DFT results

Al2NP in P3m1 (+2% biaxial strain in the (0001) plane, other dimensions held) was studied in r²SCAN (remark: without LO-TO splitting), where its highest-frequency Γ mode without LO–TO splitting equals 651 1/cm.

Within GGA-PBEsol, palladium ditelluride in Pa-3 (at 3 GPa) (remark: without LO-TO splitting) is found to have a highest-frequency Γ mode without LO–TO splitting of 184 1/cm.

Within rev-vdW-DF2, boron nitride in P-6m2 (+2% biaxial strain in the (0001) plane) (remark: without LO-TO splitting) is found to have a highest-frequency Γ mode without LO–TO splitting of 1242 1/cm. When unstrained BN (hexagonal, AA' stacking, P63/mmc) is measured, the highest zone-centre phonon is 1366 cm⁻¹ (Raman spectroscopy).

Within PBE+D3(BJ), Sn3S2Se4 in R3 (at 2 GPa) (remark: without LO-TO splitting) is found to have a highest-frequency Γ mode without LO–TO splitting of 298 1/cm.

Al4P2AsSb in Pmm2 (at 2 GPa) was studied in GGA-PBEsol (remark: without LO-TO splitting), where its highest-frequency Γ mode without LO–TO splitting equals 416 1/cm.

Within MACE-MPA-0 (machine-learned potential), CsHgAs3O6 in R3 (remark: without LO-TO splitting) is found to have a highest-frequency Γ mode without LO–TO splitting of 744 1/cm.

ordered Cd0.5Hg0.5Te in P3m1 was studied in DFT-LDA (remark: without LO-TO splitting), where its highest-frequency Γ mode without LO–TO splitting equals 152 1/cm.

cubic CsSnBr3 in Pm-3m (-2% uniaxial strain along [110]) was studied in PBE+D3(BJ) (remark: without LO-TO splitting), where its highest-frequency Γ mode without LO–TO splitting equals 62 1/cm.

ScZn3B in Pm-3m was studied in PET-MAD-S 1.6 (machine-learned potential) (remark: without LO-TO splitting), where its highest-frequency Γ mode without LO–TO splitting equals 507 1/cm.

ordered Sc0.5Ga0.5N in P3m1 was studied in SevenNet-0 (machine-learned potential) (remark: without LO-TO splitting), where its highest-frequency Γ mode without LO–TO splitting equals 610 1/cm.

Within GGA-PBEsol, rutile SnO2 in P42/mnm (+1% biaxial strain in the (001) plane) (remark: without LO-TO splitting) is found to have a highest-frequency Γ mode without LO–TO splitting of 720 1/cm. As measured, unstrained SnO2 (rutile, P42/mnm) has a highest zone-centre phonon of 777 cm⁻¹ (single crystal, B2g mode).

germanium disulphide in Pa-3 was studied in PET-MAD-S 1.6 (machine-learned potential) (remark: without LO-TO splitting), where its highest-frequency Γ mode without LO–TO splitting equals 301 1/cm.

A two-dimensional crystal of hafnium(IV) selenide was studied in GGA-PBEsol (remark: without LO-TO splitting), where its highest-frequency Γ mode without LO–TO splitting equals 227 1/cm.

Within PBE+U, La2PbZrO6 in R-3 (remark: without LO-TO splitting) is found to have a highest-frequency Γ mode without LO–TO splitting of 618 1/cm.

AgO4I in I-42m (+1% biaxial strain in the (001) plane, other dimensions held) was studied in MACE-MPA-0+D3(BJ) (machine-learned potential) (remark: without LO-TO splitting), where its highest-frequency Γ mode without LO–TO splitting equals 748 1/cm.

Within PBE+D3(BJ), Hf2ZrSe6 in P-3m1 (remark: without LO-TO splitting) is found to have a highest-frequency Γ mode without LO–TO splitting of 261 1/cm.